{"compound": "CdZn5Se6", "space_group": "R3", "observed": "CdZn5Se6 (alloy, F-43m): band gap 2.43 eV (295 K, free-exciton photoluminescence)", "method": "CAM-B3LYP", "calculated bandgap [eV]": 4.7}
{"compound": "TlCaSCl", "system": "two-dimensional (2D) nanosheet, parallel-stacked bilayer, Tl on top of Cl", "method": "HSE", "remark": "doubtful", "ionization potential [eV]": 7.6}
{"compound": "Al2Ga2PAs3", "space_group": "Pmm2, #25", "method": "r²SCAN", "remark": "doubtful", "average electron effective mass [m0]": 0.18}
{"compound": "Sr2BaTeSeS", "space_group": "P1, #1", "system": "SL with (m, n) = (2, 2)", "method": "MACE-MPA-0+D3(BJ) (machine-learned potential)", "enthalpy of formation [eV atom⁻¹]": -2.0}